Simulation summary

Formula & Symmetry & observed & Functional & Remark & Longitudinal speed of sound in a polycrystal [km/s] & Transverse speed of sound in a polycrystal [km/s] & Elastic Debye temperature [K] \\
\hline
intermetallic La2NiGa3 & Pmm2 & - & PBEsol & - & 4.081 & 2.128 & 254.5 \\
AlGaPSb & Pmc21 & - & PET-MAD-S 1.6 (machine-learned potential) & - & 5.164 & 2.978 & 339.0 \\
intermetallic VNi2 & Cmcm & - & PBEsol & - & 6.474 & 3.278 & 490.7 \\
L12 VPd3 & - & VPd3 (I4/mmm): longitudinal speed of sound = 5.137 km/s (polycrystal, ultrasonic), transverse speed of sound = 2.664 km/s (polycrystal, ultrasonic) & MEAM (force field) & not the ground state & 5.380 & 2.463 & 339.1 \\
intermetallic W3Mo5 & Im-3m & - & PET-OMAD-S (machine-learned potential) & - & 5.457 & 2.738 & 366.9 \\
intermetallic V6CrMo3 & Amm2 & - & PBEsol & - & 6.068 & 2.495 & 354.1 \\
intermetallic PtCd2 & Cmcm & - & PBEsol & - & 3.613 & 1.599 & 206.6 \\
ZrTi3N2 & Amm2 & - & PBEsol & - & 8.115 & 4.646 & 654.3 \\
intermetallic CoCuAl2 & Fm-3m & - & PET-OMat-S (machine-learned potential) & - & 6.195 & 3.221 & 463.6 \\
TiNiSi4 & R-3m & - & PBEsol & - & 7.723 & 4.391 & 596.8 \\
TiAlNb2O8 & C222 & - & PBEsol & doubtful: it relaxed to a cell whose proportions differ from the given one's by over 8% & 7.398 & 3.317 & 489.6 \\
iron cobalt boride Fe3CoB2 & Fmm2 & - & PBEsol & - & 7.739 & 4.397 & 711.8 \\